Simulation summary

SrNb8O14 (Pbam, orthorhombic), Li_i by the study of a defect (r2SCAN, against HSE06's band edges) → E_f(defect) at EF = (EV + EC)/2 for the most favorable chemical potentials -0.04 eV, formation energy of the interstitial with the Fermi level at midgap, referenced to the pure element -1.82 eV
V3SiC2 (P6_3/mmc, hexagonal), fluorine dissolved at low concentration by DFT (r2SCAN) → heat of solution of fluorine on the carbon sublattice -2.09 eV, solution energy of F on the C site at saturation 2.10 eV, misfit volume of substitutional fluorine on the carbon sublattice 8.0 Å^3
BaZn(BO3)F (P-6) by r2SCAN+U ΔSCF, scaled to measurement → estimated energy of the first Ce³⁺ 4f–5d absorption band 4.76 eV
CaMgAg (Pnma), (201) surface by r2SCAN+rVV10 → surface energy 0.89 J m-2
Ba3GaO (Pm-3m, cubic), (210) surface by DFT (r2SCAN) (remark: perhaps lowered by a distortion) → surface energy 0.46 J m-2
Cu2HgSiTe2Se2 (C2, monoclinic), (100) surface by r2SCAN+rVV10 → surface energy 0.42 J m-2
half-Heusler LaPdBi by hybrid DFT (HSE06) → calculated bandgap 0.48 eV; vs expt.: band gap = 0.05 eV (polycrystal, thermal activation of resistivity above room temperature)
Zr2O (P312, trigonal) by DFT (r2SCAN) → specific surface energy of the easiest face in its most favourable termination 1.27 J m-2, work function of the most stable termination of the lowest-energy surface 4.00 eV